r2SCAN meta-GGA predicts that C substituting for N (next to 3 Sn) in Sn3Ge3N8 (space group R3) (1 in 16) has a net spin magnetic moment per cell of 1 μ_B and a maximum atom-resolved spin moment of 0.408 μ_B.
DFT (PBEsol) predicts that a neutral V_Sc center in Al2ScN3 (space group #156) (24-atom cell, from the pure elements) has a formation enthalpy of 9.39 eV.
HSE06 hybrid DFT predicts that Al2PAs (space group R3m) has a calculated largest gap near E_F of 2.043 eV and a calculated occupied-unoccupied gap of 2.043 eV.
DFT (PBEsol) gives the Pb3STe2(100) surface (space group #139) (4.5 Å film) an ionization energy of 4.76 eV.
DFT (PBEsol) gives the TaTiC2(110) surface (space group #123) (4.4 Å film) (remark: doubtful) a work function of 3.57 eV.
PET-MAD-S 1.6 (machine-learned potential) predicts that LiSi2N3 (space group #36) has a formation energy per atom of -1.34 eV per atom.
DFT-LDA gives the palladium monosilicide(110) surface (space group #129) (9.6 Å film) a work function of 5.11 eV.
As measured, MgV2O6 (C2/m) has a = 9.296, b = 3.5, c = 6.741 Å (monoclinic brannerite-type, powder XRD, on the paper's own axes). DFT (PBEsol) predicts that magnesium metavanadate (space group #12) has a cell parameter a of 9.872 Å, a unit cell dimension b of 3.461 Å, a c of 7.001 Å, a mass density of 3.116 g/cm^3, an average nearest-neighbour interatomic distance of 1.737 Å and a cell angle beta (conventional cell) of 98.07 °.